Simulation summary

We ran MACE-MPA-0 (machine-learned potential) on stannite Ag₂Se₄SiZn and found that its ΔEf is -0.4 eV atom⁻¹.
We ran r2SCAN+SOC on La₂NiPtZn₄ (#38) (in the La₂PtAuZn₄ lattice) and found that its electronic density of states near the Fermi level (within about 0.2 eV) is 0.518 states/eV per atom.
When ordered In₀.₈Ga₀.₂As₀.₂P₀.₈ (#44) is calculated with r²SCAN, the volume is 25 Å³/atom.
We ran HSE on ordered Sn₀.₄Ge₀.₆S₀.₄Te₀.₆ (#8) (-1% uniaxial strain parallel to [100]) and found that its avg. transverse strain εT is 0.175 %.
When Hg₂MgSe₃ (#36) is calculated with evGW@r2SCAN, the calculated direct band gap is 1.107 eV.
We ran GGA-PBEsol on CdPb₂S₂Se (#8) (+1% isotropic strain within the (001) plane) and found that its calculated band-gap energy is 0.5 eV.
We ran PET-MAD-S 1.6 (machine-learned potential) on PdPtW (#63) (+3.6% isotropic strain within the (100) plane) (remark: without LO-TO splitting) and found that its highest optical phonon frequency at Γ is 207 1/cm.
We ran LDA on O₃PdSr (#12) and found that its volume is 13 Å³/atom.
We ran PBEsol+D3(BJ) on LiNaSe₄SnZn (#7) and found that its ΔEf is -0.7 eV atom⁻¹.
When LiNOTi (#59) is calculated with GGA-PBEsol (remark: without LO-TO splitting), the highest optical phonon frequency at Γ is 638 1/cm.
When Ca₂GeI₆ (#166) is calculated with PET-OMAD-S+D3(BJ) (machine-learned potential), the bulk modulus B is 19 GPa.
When LiMgBO₃ (lithium magnesium borate) (#2) is calculated with LDA, the ΔEf is -2.8 eV atom⁻¹.
We ran SevenNet-0 (machine-learned potential) on YScF6 (Fm-3m) and found that its bulk modulus B is 84 GPa.
We ran HSE on Pb₂SrTe₃ (#71) and found that its lattice parameter along the a axis is 4.657 Å, its b-axis length is 6.571 Å, its c-axis length is 14.01 Å, its density ρ is 6.856 g/cm^3, its mean NN distance is 3.270 Å and its avg. distance from Sr to its 6 NNs is 3.320 Å.
When Cs2Ca2SbBi (P4mm) is calculated with rev-vdW-DF2, the volume is 45 Å³/atom.
When LiNbO3-type ZnSnO3 (R3c) (+3% uniaxial strain along [1-100]) is calculated with PET-MAD-S 1.6 (machine-learned potential), the volume is 11 Å³/atom.
We ran HSE06+D3 on AuCNO (#63) (in the AgNCO lattice) (remark: doubtful: it relaxed to a cell whose proportions differ from the given one's by over 8%) and found that its calculated band-gap energy is 2.0 eV.
When CaGa₂MgPd₂ (#164) is calculated with MS2, the volume is 19 Å³/atom.
When Mg2PN3 (Cmc21) is calculated with LDA, the volume is 11 Å³/atom. Measurements on it find a volume of 10.87 Å³/atom (diffraction).
We ran r²SCAN on ordered Sn₀.₁₂₅Si₀.₈₇₅ (#115) (-0.5% isotropic strain within the (001) plane) and found that its volume is 22 Å³/atom.
When BaAg2GaS4 (I-42m) is calculated with r²SCAN, the calculated band-gap energy is 0.0 eV.
We ran HSE06+D3(BJ) on MoSSe (#8) (remark: without LO-TO splitting) and found that its highest optical phonon frequency at Γ is 467 1/cm. When MoSSe (P3m1) is measured, the highest zone-centre phonon is 442 cm⁻¹ (film, 1 layer, 10 K, Raman).
When Ba₃GeO₃S₂ (#160) is calculated with r²SCAN, the electron band mass is 0.46 m0.
We ran r²SCAN on AlNiTa₄ (#97) (in the Zr₄NiAl lattice) and found that its calculated band-gap energy is 0.0 eV.